First-principles data

evGW0@PBEsol run on ordered CsBa0.5Sr0.5TeF (P4mm), pressurized to 6 GPa finished: theoretical smallest direct gap = 2.407 eV
DFT-PBEsol run on CrCo2Se4 (C2/m) finished: cell volume per atom = 16 Å³/atom
vdW-DF run on ordered VPtS3Te0.5Se0.5 (Cm), at the lattice parameters of Nb2Pt2S6TeSe finished: DOS within ~0.4 eV of E_F = 0.344 states/eV per atom, spin polarization near the Fermi level = 50.88 %, maximum atom-resolved spin moment = 1.095 μ_B
WC run on A15 triniobium aluminide finished: cell volume per atom = 17 Å³/atom
DFT-r2SCAN run on MgLa2FeO6 (C2/m) finished: ΔE_f = -3.0 eV atom⁻¹
DFT-r2SCAN run on Cd4SnSe5 (I4/mmm), -0.75% uniaxial strain along [110] finished: cell volume per atom = 24 Å³/atom
DFT-PBEsol run on magnesium scandium sulfide thiospinel finished: cell volume per atom = 21 Å³/atom; vs experiment: volume 21.43 Å³/atom (diffraction)
DFT-r2SCAN run on Ca3Ag4In2 (C2/m), uniaxial strain ε = +2.4% along [100] finished: theoretical E_g = 0.0 eV
HSE06@PBE run on PtS (P42/mmc), +1.5% biaxial strain in the (001) plane finished: theoretical smallest direct gap = 1.600 eV; vs experiment: unstrained PtS (P42/mmc): optical gap 0.8 eV (298 K)
DFT-PBEsol run on Cu2GaFeO4 (P-6m2), +1.5% shear strain between [1-100] and [0001] (remark: doubtful) finished: strain energy per atom = 0.245 meV/atom, shear stress σ_s = 0.508 GPa
optB88-vdW run on Sr3NiAs2O9 (P-3m1) finished: DOS within ~0.4 eV of E_F = 0.294 states/eV per atom, spin polarization near the Fermi level = -59.87 %, maximum atom-resolved spin moment = 1.558 μ_B
DFT-PBEsol run on Ga2B2As3Sb (P3m1) finished: elastic stiffness constant C33 = 189.2 GPa, elastic stiffness constant C44 = 36.07 GPa, Voigt-Reuss-Hill Poisson ratio ν_VRH = 0.301, hardness (Vickers, empirical estimate) = 5.566 GPa, isotropic aggregate V_P = 4.835 km/s, aggregate shear-wave velocity V_S = 2.578 km/s
DFT-PBEsol run on Fe2Pd9Bi (P4/mmm) finished: DOS within ~0.4 eV of E_F = 0.895 states/eV per atom, spin polarization near the Fermi level = -41.00 %, maximum atom-resolved spin moment = 3.386 μ_B
r2SCAN+D3(BJ) run on HfZr2TaSe8 (P2/m), +1.6% uniaxial strain along [100] finished: distance from Se to its farthest first-shell neighbor = 2.717 angstrom, mean transverse normal strain = -0.292 %
DFT-PBEsol run on Hf2Mn3Ir (R-3m), parallel spins finished: cell volume per atom = 14 Å³/atom
OFR2 run on Rb2TeAt6 (I4/m) (remark: doubtful: it includes the strain energy of another functional's geometry) finished: ΔE_f = -0.9 eV atom⁻¹
evGW0@r2SCAN run on La3NbO7 (Pnma), +2.4% isotropic strain within the (100) plane finished: theoretical E_g = 5.1 eV; vs experiment: unstrained La3NbO7 (phase not stated): band gap 3.9 eV (powder)
MACE-MPA-0 (machine-learned potential) run on Fe3Co2Pt (P-3m1) (remark: without LO-TO splitting) finished: top zone-centre optical mode = 255 cm^-1
MN12-SX run on SrNbNO2 (P4/mmm) finished: theoretical E_g = 1.4 eV; vs experiment: SrNbNO2 (alloy, I4/mcm): band gap 1.9 eV (optical absorption edge)
MACE-MPA-0 (machine-learned potential) run on Hf3Fe4In (R-3m) finished: cell volume per atom = 15 Å³/atom
GLLB-SC run on MgGa2HfO6 (R3), uniaxial strain ε = +1.5% along [0001] finished: theoretical E_g = 6.1 eV
DFT-HSE06 run on SrY2S3 (P-3m1), P3m1 ordering, 33% unlike pairs (remark: doubtful: it includes the strain energy of another functional's geometry) finished: energy difference ΔE with respect to the P-3m1 arrangement having 33% dissimilar-atom pairs = 5.557 meV/atom
HSE06+D3 run on pentacene (C22H14) (P-1), pressurized to 1 GPa finished: cell volume per atom = 9 Å³/atom; vs experiment: C22H14 (P-1) at ambient pressure: volume 9.68 Å³/atom (293 K, diffraction)
DFT-HSE06 run on Ba2PtNiSe6 (Fm-3m) (remark: doubtful: it includes the strain energy of another functional's geometry) finished: ΔE_f = -0.8 eV atom⁻¹
PET-OMat-S (machine-learned potential) run on ordered Hf0.5Ti1.5CN (R-3m) finished: lowest zone-center optical phonon frequency (negative if imaginary) = 123.5 cm^-1
PET-MAD-S 1.6 (machine-learned potential) run on InGa3PBi3 (Pmm2) finished: bulk modulus B = 43 GPa
MACE-MPA-0 (machine-learned potential) run on Ti2Cr2CN3 (Cmm2) finished: G_H = 123.1 GPa, VRH-averaged elastic modulus E = 314.0 GPa, Voigt-Reuss-Hill Poisson ratio ν_VRH = 0.275, isotropic aggregate V_P = 8.222 km/s, aggregate shear-wave velocity V_S = 4.579 km/s, elastic-constant Debye temperature T_D = 730.6 K
DFT-PBEsol run on Nb2WReTe8 (Pmm2) (remark: doubtful: it includes the strain energy of another functional's geometry) finished: ΔE_f = -0.1 eV atom⁻¹
DFT-r2SCAN run on ZrInAl2 (P4/mmm) (remark: doubtful) finished: average Fermi velocity = 6.502 10⁵ m/s
DFT-r2SCAN run on Y3GeN (Pm-3m), at the lattice parameters of La3GeN finished: DOS within ~0.2 eV of E_F = 0.712 states/eV per atom
HISS run on Co3Pt4Cu5 (P3m1), uniaxial strain ε = -1.5% along [11-20] finished: theoretical E_g = 0.0 eV
DFT-r2SCAN run on TiPtCo2 (P21/m) finished: lattice parameter along the a axis = 4.716 angstrom, cell parameter along the b axis = 4.274 angstrom, lattice parameter c = 5.219 angstrom, calculated density = 11.42 g/cm^3, mean nearest-neighbour (NN) spacing = 2.457 angstrom, β (conventional cell) = 94.00 °